Calculated properties

With r2SCAN meta-GGA, we obtain for Ag$_{4}$CdGe$_{2}$S$_{7}$ (#9) a volume of 23 Å³/atom. In the lab, it shows a volume of 22.37 Å³/atom (diffraction).
With r2SCAN+U, we obtain for the (02-3) surface of Nd8BiCr7O24 (P-1) (remark: 4f levels left out) an ionization energy of 4.8 eV.
Calculations on Pd16SnSi15 (Cm) with r2SCAN meta-GGA yield a volume of 15 Å³/atom.
Calculations on Nb$_{6}$NiRh (#200) with a learned potential, on slabs that it relaxed and DFT didn't yield a mean surface energy of the equilibrium shape, from slabs that a learned potential relaxed and DFT didn't of 2.85 J/m², a share of the equilibrium shape on its main form of face, from slabs that a learned potential relaxed and DFT didn't of 42.8 %, a flatness of the equilibrium shape, from slabs that a learned potential relaxed and DFT didn't of 1, an elongation of the equilibrium shape, from slabs that a learned potential relaxed and DFT didn't of 1 and a sphericity of the equilibrium shape, from slabs that a learned potential relaxed and DFT didn't of 0.98.
With r2SCAN meta-GGA, we obtain for bismuth copper oxyselenide (BiCuOSe) (#129) an energy of formation of -0.7 eV/atom.
Calculations on Ca$_{8}$Bi$_{5}$Te (#82) with r2SCAN+rVV10 yield a density of 5.66 g/cm³, an energy above competing phases of 0 meV/atom, a cohesive energy of 3.53 eV/atom and a states at Fermi level of 0.44 per eV per atom.
With DFT (PBEsol), we obtain for a (21$\bar{3}$0) slab of Hf$_{5}$NiSn$_{3}$ (#193) (no spin) a work function of 4.3 eV.
With r2SCAN meta-GGA, we obtain for Ba8Zn7Pt(CO3)8F16 (Pm) an energy of formation of -2.5 eV/atom.
With r2SCAN meta-GGA, we obtain for Y2ZnSi3 (Imm2) an energy of formation of -0.7 eV/atom.
With r2SCAN+U, we obtain for La$_{2}$FeO$_{5}$ (#62) a density of 5.66 g/cm³, an energy above competing phases of 82 meV/atom and a states at Fermi level of 0.09 per eV per atom.
Calculations on Ni$_{3}$ZnN (#221) with r2SCAN meta-GGA yield an energy of formation of -0.2 eV/atom.
With r2SCAN meta-GGA, we obtain for Ba4In6O13 (Iba2) an energy of a vacancy of O in a face of 2.23 eV.